crystal & space group & theory & remark & result & measured \\
\hline
rhombohedral silver metavanadate & R-3 & r2SCAN & - & theoretical lowest direct bandgap 1.72 eV & - \\
Ho(OH)3 & Imm2 & HSE06 & 4f levels left out & theoretical lowest direct bandgap 6.39 eV & - \\
chlorargyrite (silver chloride) & - & HSE06 & - & theoretical lowest direct bandgap 4.53 eV & smallest direct gap = 5.1 eV (roughly, at an unstated temperature, from the absorption edge) \\
trigonal Ca2RaCl6 & P-31m & HSE06 & - & theoretical lowest direct bandgap 6.89 eV & - \\
Na5AuBi2 & C2/m & HSE06 & - & theoretical lowest direct bandgap 0.54 eV & - \\
monoclinic GdLiO2 & P21/c & HSE06 & - & theoretical lowest direct bandgap 5.76 eV; volumetric mass density 7.09 g/cm3 & - \\
(NH4)2HAsO4 & P21/c & r2SCAN+rVV10 & - & theoretical lowest direct bandgap 4.77 eV & - \\
CuZrIO6 & P312 & HSE06+D3 & - & theoretical lowest direct bandgap 1.47 eV; volumetric mass density 5.24 g/cm3; E_hull (compound itself excluded from the hull) 342 meV atom⁻¹ & - \\